HSE06@PBE gives powellite (calcium molybdenum oxide) ((001)-plane biaxial strain: -1.5%) a computed smallest direct gap of 5.270 eV. Experiment gives unstrained CaMoO4 (tetragonal scheelite, I41/a) a band gap of 4.5 eV (single crystal, optical absorption). PBEsol gives orthorhombic B$_{3}$N$_{2}$P (Imm2, No. 44) (applied [001]–[100] shear of +1.5%) a computed smallest direct gap of 0.601 eV.